HSE12s gives Sc2Ru3In (space group Cmmm) a volume of 16.1 A^3/atom.

GGA-PBEsol gives Rh4NiRuAl6 (space group I4/mmm) a volume of 12.9 A^3/atom.

optB88-vdW gives BaAg2Ga3 (space group P6/mmm) a volume of 22.0 A^3/atom.

Experimentally, TaIr3 (Pm-3m) has a volume of 14.70 Å³/atom (diffraction). r²SCAN predicts that TaIr3 (space group P63/mmc) has a volume of 14.8 A^3/atom.

As measured, SrF2 (Fm-3m) has a volume of 16.26 Å³/atom (diffraction). r²SCAN predicts that cubic SrF2 (space group Fm-3m) (starting from the orthorhombic Pnma phase) (remark: doubtful: a label or description may not fit the structure that was computed) has a volume of 16.2 A^3/atom.

r²SCAN predicts that MgTiN2 (space group R-3m) has a volume of 9.8 A^3/atom.

SevenNet-0 (machine-learned potential) gives Sc6TeO12 (space group R-3) a volume of 11.7 A^3/atom.

MACE-MPA-0 (machine-learned potential) gives CaFe2Al3 (space group P4/mmm) a volume of 15.7 A^3/atom.